Task: estimate the r²SCAN result for CdZnSe2 (P-4m2).
Answer: volume per atom 25.7 Å3/atom

Q: What does PET-MAD-S 1.6 (machine-learned potential) give for Al4Sb3As (R3m)?
A: The stiffness matrix element C44 is 26.97 GPa, the polycrystalline Poisson's ratio ν (Hill average) is 0.268, the Vickers hardness HV from an empirical formula is 4.508 GPa, the polycrystalline P-wave velocity is 4.801 km/s, the polycrystalline transverse sound velocity is 2.703 km/s and the ΘD (elastic) is 295.4 K.

Q: What does LDA give for TiVB2 (P4/mmm)?
A: The lowest optical-branch frequency at the BZ center (negative for an imaginary mode) is 248.1 cm⁻¹.

Q: What does PBEsol give for WMoAgAl5 (P4/mmm)?
A: The polycrystalline shear modulus in the Voigt-Reuss-Hill approximation is 94.75 GPa, the E_Hill is 236.1 GPa, the stiffness matrix element C11 is 247.7 GPa, the stiffness matrix element C12 is 151.5 GPa, the stiffness matrix element C13 is 77.57 GPa and the stiffness matrix element C33 is 287.8 GPa.

Task: estimate the PBEsol result for A15 V3Sn (Pm-3n).
Answer: polycrystalline Poisson's ratio ν (Hill average) 0.469

Task: estimate the PBEsol result for omega-phase titanium (+0.5% strain applied along the [1-100] axis).
Answer: a 4.530 Å, unit cell dimension c 2.797 Å, density 4.814 g/cm3, average distance from each atom to its closest neighbor 2.669 Å, shortest Ti–X distance (X in the first shell) 2.605 Å and longest Ti bond length in the first coordination shell 2.969 Å
Measurements on unstrained Ti (P63/mmc) find a density of 4.5 g/cm³ (298 K). Measurements on unstrained Ti (ω, hP2, P6/mmm) find a = 4.625, c = 2.813 Å (metastable, decompressed).

Q: What does PBE give for L12 TaCo3 (Pm-3m) (-1% uniaxial strain along [001])?
A: The volume per atom is 12.0 Å3/atom.
Measurements on unstrained TaCo3 (Pm-3m) find a volume of 12.36 Å³/atom (diffraction).

Task: estimate the PET-OMat-S (machine-learned potential) result for K2HgO2 (I4/mmm).
Answer: volume per atom 22.6 Å3/atom
Experimentally, it has a volume of 21.42 Å³/atom (diffraction).